Computed values

We ran OFR2 on substitutional Sn on the Zr site in Zr2Ti2VN5 [R-3m] (1 in 8) (remark: doubtful: the cells may differ in a second way, such as a distortion that only some of them made, so their differences needn't come from the stated change) and found that its average DOS within approximately ±0.4 eV of the Fermi level is 0.448 states/eV per atom.
We ran hybrid DFT (HSE06) on substitutional Se on the O site (site 2 of 3) in Sr4Fe4O11 [Cmmm] (1 in 22) (remark: not the ground state) and found that its net spin magnetisation per cell is 36 μ_B and its maximum local spin moment is 4.102 μ_B.
When Pd5Se [C2/m] is calculated with hybrid DFT (HSE06), the average DOS within approximately ±0.2 eV of the Fermi level is 0.555 states/eV per atom.
We ran PBEsol+SOC on rhombohedral BiFeO3 and found that its maximum local spin moment is 3.638 μ_B and its maximum absolute m_orb over all atomic sites is 0.025 μ_B. When it is measured, the ordered moment is 4.11 μB (rhombohedrally distorted perovskite, single crystal, for Fe).